Computed values

compound  space group  system  method  remark  result  experimental value
TaK2AsO6  Fm-3m, no. 225  -  PET-OMAD-S (machine-learned potential)  -  Voigt–Reuss–Hill shear modulus 134.0 GPa; polycrystalline Young's modulus (Hill) 323.9 GPa; C11 394.4 GPa; C12 80.98 GPa; C44 120.7 GPa; Voigt-Reuss-Hill Poisson ratio ν_VRH 0.209  -
MoW3O12  Cm, no. 8  5 GPa  HSE06@PBE  -  theoretical band gap 2.7 eV  -
nickel monoxide  -  isolated sheet, +2% in-plane biaxial strain  HSE06  doubtful: the run may have ended in a false, metastable or unconverged electronic or spin state  largest on-site spin moment 1.250 Bohr magnetons  -
H4MgO2Cl2  C2/m, no. 12  -  r2SCAN  doubtful  lattice constant a 7.325 Å; b-axis lattice constant 8.455 Å; cell angle beta (conventional cell) 99.36 deg  a = 7.389, b = 8.55, c = 3.649 Å (powder, on the paper's own axes)
Bi3SbS3Te3  -  isolated sheet, -2% in-plane biaxial strain  PBE  doubtful  VBM depth below vacuum 5.5 eV  -
Ge2WCrTe6  -  sheet, +2.4% biaxial strain in its plane  PBEsol  doubtful  work function Φ 4.8 eV  -
Cr2PCl  R3m, no. 160  same cell size and shape as Mg2PCl  LDA  doubtful: it relaxed to a cell whose proportions differ from the given one's by over 8%  net magnetic moment μ 2.0 μB/atom  -
L11 CuNi  -  1.5 GPa  r2SCAN  -  DOS near EF (about ±0.2 eV) 0.786 states/eV per atom; mean Fermi velocity ⟨vF⟩ 3.746 10⁵ m/s  -